Au2CuIn [I4/mmm] by HSE06 -> mean atomic volume 17.2 Å³ per atom
Mg2ZnO3 [Immm], pressurized to 2 GPa by PET-OMat-S (machine-learned potential) -> mean atomic volume 9.7 Å³ per atom
MgCd3SSe3 [R3m] by HSE06 -> mean atomic volume 27.4 Å³ per atom
Hf3SSe4Te [P3m1], [11-20] axis strained uniaxially by -0.5% by rVV10 -> mean atomic volume 26.0 Å³ per atom
RhPd5 [P4/mmm] by PET-OMat-S (machine-learned potential) -> mean atomic volume 15.1 Å³ per atom
ordered Mg0.75Zn0.25O [Pmmm], pressurized to 16 GPa by PET-MAD-S 1.6 (machine-learned potential) -> mean atomic volume 8.6 Å³ per atom
kotulskite (PdTe) [P63/mmc], [0001] axis strained uniaxially by -1.5% by PET-OMat-S (machine-learned potential) -> mean atomic volume 21.9 Å³ per atom [experimental value: unstrained PdTe (P63/mmc): volume 21.17 Å³/atom (diffraction)]
Hf2AlC MAX phase by SevenNet-0 (machine-learned potential) -> mean atomic volume 16.9 Å³ per atom
Ga3NAs2 [P3m1] by PBEsol+D3(BJ) -> mean atomic volume 18.5 Å³ per atom
NaZn4As3 [R-3m] by r²SCAN -> mean atomic volume 20.2 Å³ per atom [experimental value: volume 20.61 Å³/atom (200 K, diffraction)]
Rb2NaAgTiSe4 [C222], pressurized to 8 GPa by LDA -> mean atomic volume 23.5 Å³ per atom
Cd2HgZnTe4 [Cm] by WC -> mean atomic volume 33.4 Å³ per atom
chalcopyrite ZnGeP2 [I-42d] by r2SCAN+D3(BJ) -> mean atomic volume 19.6 Å³ per atom [experimental value: volume 20.05 Å³/atom (diffraction)]
AlNb2C2 [Immm] by MS1 -> mean atomic volume 12.3 Å³ per atom
Sc2S3 [C2/m] by LDA -> mean atomic volume 19.9 Å³ per atom
ordered Ge0.5Si0.5O2 [Pmmm] by r²SCAN -> mean atomic volume 8.6 Å³ per atom